Relaxed structures from a DFT study of Al on Sc's site in Sc2O3 (Ia-3)

They can include metastable forms and reference structures, such as a clean host or a free molecule. Learned potentials proposed many of the starting structures, and made any amorphous part.

A periodic cell (AlO48Sc31, charge +2), relaxed in r2SCAN with forces of up to 0.14 eV/Å left:
80
Lattice="0 0 -9.8336 0 9.8336 0 9.8336 0 0" pbc="T T T"
Sc 7.387 2.102 -9.827
Sc 0.071 4.879 -9.779
Sc 7.33 7.138 -9.768
Sc 2.497 7.683 -9.786
Al 9.742 0.08 -9.721
O 8.484 8.657 -8.952
O 3.524 1.285 -8.91
O 6.333 3.63 -8.903
O 1.434 6.202 -8.852
O 8.979 1.353 -8.587
O 0.953 3.527 -8.558
O 5.855 6.343 -8.553
O 1.218 9.01 -8.61
O 6.215 0.944 -8.467
O 3.631 3.966 -8.475
O 8.551 5.902 -8.497
O 3.948 8.434 -8.549
Sc 0.014 7.415 -7.764
Sc 4.923 2.463 -7.73
Sc 2.768 0.012 -7.41
Sc 7.729 0.004 -7.39
Sc 2.134 4.917 -7.362
Sc 7.042 4.928 -7.395
Sc 0.005 2.447 -7.05
Sc 4.905 7.381 -7.025
O 1.284 0.937 -6.319
O 8.551 3.975 -6.346
O 3.631 5.86 -6.313
O 6.204 8.894 -6.328
O 3.966 1.391 -6.226
O 5.859 3.53 -6.225
O 0.927 6.327 -6.203
O 8.901 8.442 -6.226
O 8.445 1.288 -5.894
O 1.393 3.624 -5.875
O 6.316 6.203 -5.866
O 3.497 8.555 -5.872
Sc 7.366 2.774 -4.965
Sc 4.922 0.001 -4.944
Sc 9.826 0.035 -4.941
Sc 2.465 2.129 -4.942
Sc 0.005 4.874 -4.942
Sc 4.905 4.913 -4.947
Sc 2.481 7.02 -4.927
Sc 7.345 7.732 -4.939
O 6.317 1.276 -3.984
O 3.529 3.625 -3.988
O 8.41 6.177 -3.914
O 1.42 8.569 -3.908
O 0.952 1.424 -3.628
O 8.869 3.458 -3.649
O 1.287 5.833 -3.552
O 3.985 6.293 -3.629
O 5.848 8.445 -3.632
O 8.538 8.916 -3.578
O 3.631 0.946 -3.524
O 6.186 3.956 -3.543
Sc 9.826 7.38 -3.031
Sc 4.92 2.445 -2.817
Sc 2.149 0.088 -2.512
Sc 7.65 4.811 -2.548
Sc 2.807 4.89 -2.47
Sc 7.041 9.829 -2.45
Sc 9.809 2.407 -2.085
Sc 4.917 7.369 -2.119
O 1.29 3.903 -1.396
O 6.36 5.913 -1.382
O 3.5 8.848 -1.396
O 8.578 0.831 -1.278
O 5.878 1.405 -1.297
O 3.98 3.499 -1.294
O 9.337 6.842 -1.082
O 0.485 8.001 -1.087
O 8.459 3.705 -0.959
O 1.262 1.069 -0.858
O 3.561 6.182 -0.943
O 6.248 8.568 -0.939
Sc 4.893 0.02 -0.017
Sc 2.458 2.756 -0.008
Sc 4.946 4.9 -0.011

A periodic cell (AlO96Sc63, charge +2), relaxed in r2SCAN:
160
Lattice="-9.8336 -9.8336 0 -9.8336 0 -9.8336 0 -9.8336 -9.8336" pbc="T T T"
O -11.176 -11.018 -18.76
O -13.81 -13.328 -18.376
O -16.038 -15.699 -18.302
Sc -12.632 -14.737 -17.204
Sc -11.936 -9.83 -17.19
Sc -14.759 -12.284 -16.853
Sc -9.815 -7.396 -16.871
O -16.043 -13.812 -16.154
O -15.695 -18.274 -16.054
O -13.806 -16.14 -16.05
O -13.463 -10.774 -16.143
O -8.547 -8.912 -16.134
O -10.775 -11.229 -16.041
O -18.27 -16.045 -15.703
O -13.36 -13.461 -15.693
O -11.225 -8.547 -15.704
Sc -14.756 -19.658 -14.752
Sc -19.659 -14.791 -14.789
Sc -14.746 -14.76 -14.756
Sc -17.185 -12.66 -14.773
Sc -12.294 -16.856 -14.749
Sc -9.833 -14.747 -14.731
Sc -12.296 -11.951 -14.741
Sc -9.836 -9.835 -14.733
Sc -7.368 -7.729 -14.749
O -13.341 -18.382 -13.805
O -16.143 -16.042 -13.812
O -11.231 -13.472 -13.805
O -8.447 -11.118 -13.803
O -13.366 -8.549 -13.817
O -15.695 -13.363 -13.467
O -13.828 -11.226 -13.459
O -8.894 -8.429 -13.458
O -10.791 -6.335 -13.492
O -10.776 -16.174 -13.448
O -13.464 -15.69 -13.365
O -18.383 -13.829 -13.4
O -6.2 -8.895 -13.36
O -8.542 -13.817 -13.329
O -11.13 -10.774 -13.346
Sc -14.74 -17.212 -12.644
Sc -9.837 -12.296 -12.631
Sc -12.021 -5.007 -12.38
Sc -16.853 -14.754 -12.299
Sc -11.943 -14.77 -12.29
Sc -12.649 -9.829 -12.293
Sc -7.724 -9.829 -12.29
Sc -2.788 -9.837 -12.272
Sc -9.875 -17.281 -11.907
Sc -14.77 -12.302 -11.943
Sc -4.899 -12.283 -11.939
Sc -9.818 -7.351 -11.947
O -8.543 -15.804 -11.238
O -13.468 -13.81 -11.235
O -16.172 -10.806 -11.215
O -6.202 -10.775 -11.233
O -11.128 -8.835 -11.237
O -8.542 -5.819 -11.208
O -11.087 -18.882 -11.085
O -10.769 -13.383 -11.121
O -8.898 -11.219 -11.119
O -13.82 -8.439 -11.121
O -3.947 -8.431 -11.122
O -5.854 -6.314 -11.126
O -10.332 -2.981 -10.909
O -9.348 -1.828 -10.917
O -11.231 -16.089 -10.773
O -16.151 -13.469 -10.763
O -6.264 -13.47 -10.772
O -13.401 -11.12 -10.776
O -3.542 -11.098 -10.756
O -8.438 -8.525 -10.776
O -11.208 -6.069 -10.783
Sc -7.393 -16.912 -9.823
Sc -9.837 -14.776 -9.844
Sc -12.297 -12.645 -9.842
Sc -17.18 -11.973 -9.771
Sc -7.37 -11.943 -9.838
Sc -14.759 -9.83 -9.835
Sc -9.83 -9.819 -9.843
Sc -4.93 -9.815 -9.835
Sc -2.454 -7.76 -9.808
Sc -12.289 -7.696 -9.839
Sc -7.354 -7.019 -9.835
Sc -14.733 -4.922 -9.834
Sc -9.76 -4.929 -9.756
Sc -4.908 -4.925 -9.832
Al -0.095 -9.763 -9.703
Sc -12.331 -2.696 -9.746
O -8.44 -13.474 -8.92
O -11.231 -11.114 -8.914
O -16.142 -8.555 -8.902
O -6.31 -8.537 -8.893
O -13.344 -6.19 -8.896
O -3.515 -6.212 -8.892
O -8.404 -3.614 -8.824
O -8.882 -16.161 -8.554
O -0.851 -8.5 -8.564
O -10.777 -8.414 -8.558
O -8.616 -0.822 -8.592
O -11.122 -13.819 -8.457
O -13.816 -13.352 -8.546
O -15.72 -11.238 -8.539
O -5.856 -11.216 -8.545
O -13.463 -8.891 -8.466
O -8.892 -6.289 -8.539
O -11.117 -3.923 -8.468
O -8.545 -10.77 -8.449
O -3.619 -8.892 -8.425
O -6.202 -5.85 -8.432
Sc -9.835 -12.294 -7.747
Sc -14.747 -7.373 -7.728
Sc -4.916 -7.369 -7.72
Sc -9.82 -2.414 -7.735
Sc -7.722 -14.753 -7.4
Sc -16.888 -9.82 -7.389
Sc -11.943 -9.83 -7.399
Sc -7.028 -9.83 -7.382
Sc -2.808 -4.915 -7.385
Sc -7.704 -4.91 -7.332
Sc -9.845 -7.362 -7.025
Sc -4.919 -2.455 -7.02
O -13.463 -10.766 -6.319
O -8.549 -8.879 -6.319
O -1.284 -5.871 -6.335
O -11.117 -5.837 -6.313
O -6.198 -3.969 -6.294
O -8.905 -13.359 -6.214
O -10.763 -11.224 -6.213
O -5.856 -8.437 -6.199
O -3.981 -6.306 -6.204
O -8.895 -3.501 -6.187
O -6.324 -11.119 -5.85
O -11.225 -8.538 -5.872
O -8.442 -6.199 -5.851
O -6.323 -1.281 -5.864
O -3.517 -3.625 -5.85
Sc -9.843 -9.794 -4.953
Sc -2.466 -7.054 -4.958
Sc -12.321 -11.919 -4.939
Sc -4.907 -9.84 -4.931
Sc -7.374 -7.703 -4.938
Sc -4.934 -4.909 -4.93
Sc -7.376 -2.796 -4.896
O -6.308 -6.205 -3.977
O -8.411 -11.1 -3.912
O -1.423 -3.643 -3.914
O -11.12 -10.746 -3.576
O -8.887 -8.423 -3.626
O -5.843 -3.531 -3.615
O -3.971 -1.386 -3.623
O -6.209 -8.885 -3.512
O -3.649 -5.876 -3.527
Sc -9.836 -12.283 -3.03
Sc -4.924 -7.383 -2.805
Sc -7.69 -9.749 -2.509
Sc -7.024 -4.935 -2.45
O -3.47 -3.919 -1.367
O -5.851 -6.327 -1.281
O -8.574 -8.78 -0.849

A periodic cell (AlO48Sc31, charge +2), relaxed in HSE06 with forces of up to 0.19 eV/Å left:
80
Lattice="0 0 -9.8336 0 9.8336 0 9.8336 0 0" pbc="T T T"
Sc 0.078 4.875 -9.774
Sc 7.327 7.134 -9.765
Sc 2.498 7.686 -9.784
Al 9.739 0.09 -9.716
O 3.53 1.289 -8.908
O 6.328 3.63 -8.9
O 8.482 8.654 -8.945
O 1.429 6.205 -8.849
O 8.971 1.356 -8.58
O 0.955 3.532 -8.553
O 1.221 9 -8.609
O 6.221 0.949 -8.47
O 3.629 3.967 -8.475
O 8.549 5.901 -8.507
O 5.859 6.334 -8.55
O 3.943 8.441 -8.544
Sc 0.009 7.414 -7.765
Sc 4.923 2.464 -7.736
Sc 2.774 0.015 -7.405
Sc 7.732 0.003 -7.387
Sc 2.129 4.919 -7.361
Sc 7.041 4.928 -7.391
Sc 0.009 2.448 -7.042
Sc 4.909 7.382 -7.022
O 1.287 0.939 -6.312
O 8.55 3.971 -6.34
O 3.628 5.862 -6.307
O 6.207 8.892 -6.317
O 3.967 1.387 -6.23
O 5.863 3.533 -6.23
O 0.933 6.322 -6.207
O 8.899 8.448 -6.23
O 8.449 1.293 -5.895
O 1.388 3.621 -5.876
O 6.308 6.207 -5.867
O 3.507 8.548 -5.874
Sc 7.367 2.778 -4.963
Sc 4.92 0 -4.943
Sc 9.822 0.036 -4.942
Sc 2.466 2.126 -4.947
Sc 0.006 4.877 -4.945
Sc 4.906 4.912 -4.945
Sc 2.481 7.018 -4.926
Sc 7.344 7.733 -4.94
O 6.308 1.28 -3.986
O 3.532 3.621 -3.987
O 8.415 6.174 -3.909
O 1.412 8.569 -3.906
O 0.956 1.419 -3.623
O 8.866 3.467 -3.647
O 6.187 3.954 -3.55
O 1.293 5.833 -3.562
O 3.984 6.288 -3.627
O 5.851 8.449 -3.628
O 8.532 8.911 -3.588
O 3.628 0.951 -3.531
Sc 9.827 7.377 -3.034
Sc 4.921 2.447 -2.821
Sc 7.645 4.802 -2.553
Sc 2.151 0.088 -2.52
Sc 2.815 4.894 -2.469
Sc 7.035 9.829 -2.453
Sc 9.809 2.409 -2.083
Sc 4.914 7.368 -2.119
O 1.299 3.899 -1.386
O 6.365 5.914 -1.377
O 3.493 8.849 -1.389
O 8.567 0.843 -1.275
O 5.875 1.394 -1.304
O 3.979 3.506 -1.3
O 9.349 6.845 -1.091
O 0.477 7.969 -1.099
O 8.468 3.704 -0.964
O 1.259 1.079 -0.874
O 3.573 6.187 -0.941
O 6.238 8.563 -0.94
Sc 4.895 0.021 -0.012
Sc 7.378 2.099 0.001
Sc 2.466 2.767 0
Sc 4.945 4.897 -0.012

A periodic cell (AlO48Sc31, charge +2), relaxed in DD-RSH-CAM with forces of up to 0.13 eV/Å left:
80
Lattice="0 0 -9.8336 0 9.8336 0 9.8336 0 0" pbc="T T T"
Sc 7.375 2.098 -9.827
Sc 2.47 2.774 -9.828
Sc 0.077 4.875 -9.77
Sc 7.328 7.138 -9.768
Sc 2.497 7.681 -9.781
Al 9.732 0.104 -9.704
O 3.536 1.293 -8.908
O 6.32 3.63 -8.901
O 8.49 8.656 -8.944
O 1.425 6.205 -8.845
O 8.972 1.353 -8.576
O 1.219 9.002 -8.621
O 6.223 0.95 -8.474
O 0.958 3.538 -8.547
O 3.627 3.964 -8.478
O 8.546 5.908 -8.512
O 5.865 6.334 -8.546
O 3.938 8.447 -8.541
Sc 0.012 7.418 -7.767
Sc 4.925 2.465 -7.736
Sc 2.777 0.019 -7.407
Sc 7.731 0.007 -7.386
Sc 2.132 4.922 -7.359
Sc 7.038 4.926 -7.392
Sc 0.011 2.451 -7.041
Sc 4.906 7.382 -7.023
O 1.291 0.941 -6.308
O 8.547 3.972 -6.335
O 3.625 5.865 -6.3
O 6.211 8.889 -6.314
O 3.965 1.383 -6.234
O 5.863 3.539 -6.234
O 0.935 6.318 -6.209
O 8.896 8.452 -6.235
O 8.456 1.297 -5.898
O 1.384 3.618 -5.878
O 6.303 6.212 -5.87
O 3.512 8.547 -5.874
Sc 7.364 2.776 -4.968
Sc 4.922 0.001 -4.944
Sc 9.821 0.034 -4.945
Sc 2.468 2.127 -4.947
Sc 0.01 4.875 -4.946
Sc 4.906 4.912 -4.946
Sc 2.482 7.018 -4.928
Sc 7.34 7.735 -4.939
O 6.305 1.283 -3.983
O 3.537 3.619 -3.986
O 8.421 6.173 -3.909
O 1.405 8.568 -3.9
O 0.957 1.412 -3.622
O 8.86 3.47 -3.647
O 6.188 3.948 -3.558
O 1.296 5.837 -3.568
O 3.981 6.283 -3.622
O 5.852 8.454 -3.623
O 8.532 8.906 -3.592
O 3.627 0.954 -3.54
Sc 9.827 7.373 -3.032
Sc 4.918 2.447 -2.822
Sc 7.642 4.798 -2.559
Sc 2.156 0.093 -2.524
Sc 2.816 4.891 -2.472
Sc 7.032 9.825 -2.453
Sc 9.814 2.41 -2.083
Sc 4.914 7.369 -2.118
O 1.304 3.897 -1.376
O 6.37 5.913 -1.373
O 3.485 8.848 -1.384
O 8.562 0.85 -1.265
O 5.878 1.388 -1.308
O 3.981 3.515 -1.302
O 9.355 6.832 -1.092
O 0.478 7.925 -1.101
O 8.472 3.699 -0.971
O 1.246 1.08 -0.877
O 3.579 6.191 -0.946
O 6.232 8.559 -0.94
Sc 4.895 0.02 -0.011
Sc 4.943 4.903 -0.007
